DFT results

ZrTiSrBaO6 (#47)
functional: PBE
computed smallest valence-to-conduction band gap at the same k-point: 2.413 eV

GaB2As3 (Imm2), +0.5% biaxial strain in the (001) plane
functional: PW91
computed smallest valence-to-conduction band gap at the same k-point: 0.835 eV

wurtzite MgO (P63mc), on the lattice of ZnO
functional: PBEsol
computed smallest valence-to-conduction band gap at the same k-point: 3.575 eV
measured: unstrained MgO (magnesia, Fm-3m): band gap 7.8 eV

Mg4CaBaAs4 (#10)
functional: HSE06@PBE
computed smallest valence-to-conduction band gap at the same k-point: 1.819 eV

InLiS2 (#156)
functional: HSE03
computed smallest valence-to-conduction band gap at the same k-point: 1.532 eV
measured: InLiS2 (Pna21): band gap 3.56 eV (298 K)

AuCsSe (#63)
functional: r²SCAN
computed smallest valence-to-conduction band gap at the same k-point: 2.292 eV

Sn2GeSiO8 (#82), +1.5% (100) biaxial strain
functional: HSE06
computed smallest valence-to-conduction band gap at the same k-point: 3.227 eV

As2Se3 (C2/m), +1% biaxial strain in the (100) plane
functional: PBE+D3(BJ)
computed smallest valence-to-conduction band gap at the same k-point: 0.611 eV
measured: unstrained As2Se3 (phase not stated): smallest direct gap 2.2 eV (single crystal, optical absorption and photoconduction)

ZrSiC2 (#160), fixed TiSiC2 cell
functional: PBE
computed smallest valence-to-conduction band gap at the same k-point: 0.973 eV

SiGe (#187), uniaxial [11-20] strain of -0.8%
functional: GFN1-xTB (tight binding)
remark: doubtful: the gap is so narrow that the bands may be crossed or inverted
computed smallest valence-to-conduction band gap at the same k-point: 0.394 eV

γ-ZnCl2
functional: HSE06@PBE
computed smallest valence-to-conduction band gap at the same k-point: 5.242 eV

InBN2 (#156)
functional: r²SCAN
computed smallest valence-to-conduction band gap at the same k-point: 1.186 eV

HfSiC2 (#186), +1.6% (0001) biaxial strain
functional: HSE06
computed smallest valence-to-conduction band gap at the same k-point: 2.140 eV

BiMg2Cl (#160)
functional: HSE06
computed smallest valence-to-conduction band gap at the same k-point: 0.591 eV

tetragonal TiPbO3, +2% (001) biaxial strain
functional: GW (G0W0 from PBE)
computed smallest valence-to-conduction band gap at the same k-point: 3.353 eV

MgGeO3 (#12), fixed MgSiO3 cell
functional: PBE0
computed smallest valence-to-conduction band gap at the same k-point: 5.672 eV
measured: unstrained MgGeO3 (Pbca): optical gap 5.68 eV (polycrystal, 295 K, diffuse reflectance)

rock salt PbSe
functional: PBE
computed smallest valence-to-conduction band gap at the same k-point: 0.380 eV
measured: smallest direct gap 0.29 eV (rocksalt, 300 K, direct)

high quartz (SiO2), +1.5% (10-10) biaxial strain
functional: PBE+D3(BJ)
computed smallest valence-to-conduction band gap at the same k-point: 5.646 eV
measured: unstrained SiO2 (P42/mnm): optical gap 8.75 eV (single crystal, 290 K, optical absorption threshold)

Cu7AgO4 (#166), uniaxial [1-100] strain of -1.5%
functional: PBE
computed smallest valence-to-conduction band gap at the same k-point: 0.317 eV

InSc7N8 (#12)
functional: r2SCAN0
computed smallest valence-to-conduction band gap at the same k-point: 3.088 eV

GaSc2YN4 (#123)
functional: GW (G0W0 from PBE)
computed smallest valence-to-conduction band gap at the same k-point: 0.953 eV

AgKBr2 (#164)
functional: GW (G0W0 from PBE)
computed smallest valence-to-conduction band gap at the same k-point: 4.041 eV

vacancy-ordered double perovskite PtRb2I6, under biaxial strain of +3% in the (001) plane, other dimensions fixed
functional: HSE06
computed smallest valence-to-conduction band gap at the same k-point: 1.354 eV
measured: unstrained PtRb2I6 (Fm-3m): band gap 1.33 eV (powder)

CdV2O6 (C2/m)
functional: PBE0
computed smallest valence-to-conduction band gap at the same k-point: 4.804 eV

TiO2 (#137)
functional: PBEsol
computed smallest valence-to-conduction band gap at the same k-point: 2.443 eV
measured: TiO2 (anatase, I41/amd): smallest direct gap 3.5 eV

Sn3Ge2SiN8 (C2/m), +2% uniaxial strain along [001]
functional: PBEsol
computed smallest valence-to-conduction band gap at the same k-point: 0.943 eV

Sc2YN3 (#164)
functional: PBE0
remark: doubtful: the step to a band edge, which was taken from another method's bands, may not hold here
computed smallest valence-to-conduction band gap at the same k-point: 2.504 eV

CaSr3Se4 (#65), -1.6% (001) biaxial strain
functional: PBEsol
computed smallest valence-to-conduction band gap at the same k-point: 1.997 eV

Lu2O3 (R-3)
functional: PBE0@PBE
computed smallest valence-to-conduction band gap at the same k-point: 6.601 eV
measured: Lu2O3 (cubic, Ia-3): band gap 5.8 eV

Ti3HfO8 (#6), +1% (001) biaxial strain
functional: RPBE
computed smallest valence-to-conduction band gap at the same k-point: 3.154 eV

SnZr5N8 (F-43m)
functional: HSE06@PBE
computed smallest valence-to-conduction band gap at the same k-point: 2.048 eV

HgLiNaTe2 (#115)
functional: WC
computed smallest valence-to-conduction band gap at the same k-point: 0.320 eV